At the PBEsol level, LuZr3 [No. 123] (remark: without LO-TO splitting) shows a highest optical phonon frequency at Γ of 175 1/cm.
At the PBEsol level, ordered In0.25Al0.75P0.75As0.25 [No. 38] (at 2 GPa) (remark: without LO-TO splitting) shows a highest optical phonon frequency at Γ of 428 1/cm.
At the rev-vdW-DF2 level, α-NO2 (remark: without LO-TO splitting) shows a highest optical phonon frequency at Γ of 1785 1/cm. When it is measured, the highest zone-centre phonon is 1724 cm⁻¹ (Raman).
According to PBEsol, ordered Mg0.5Hg0.5S [No. 166] (remark: without LO-TO splitting) has a highest optical phonon frequency at Γ of 382 1/cm.
At the HSE06+D3 level, TiSb2O6F2 [No. 147] (remark: without LO-TO splitting) shows a highest optical phonon frequency at Γ of 900 1/cm.
At the PET-OMat-S (machine-learned potential) level, CaHfN2 [No. 129] (remark: without LO-TO splitting) shows a highest optical phonon frequency at Γ of 731 1/cm.
According to PBEsol, V5Mo2 [I4/mmm] (at 10 GPa) (remark: without LO-TO splitting) has a highest optical phonon frequency at Γ of 317 1/cm.
According to r2SCAN, LaSeO3F [No. 2] (-4.5% uniaxial strain along [001], other dimensions held) (remark: without LO-TO splitting) has a highest optical phonon frequency at Γ of 866 1/cm.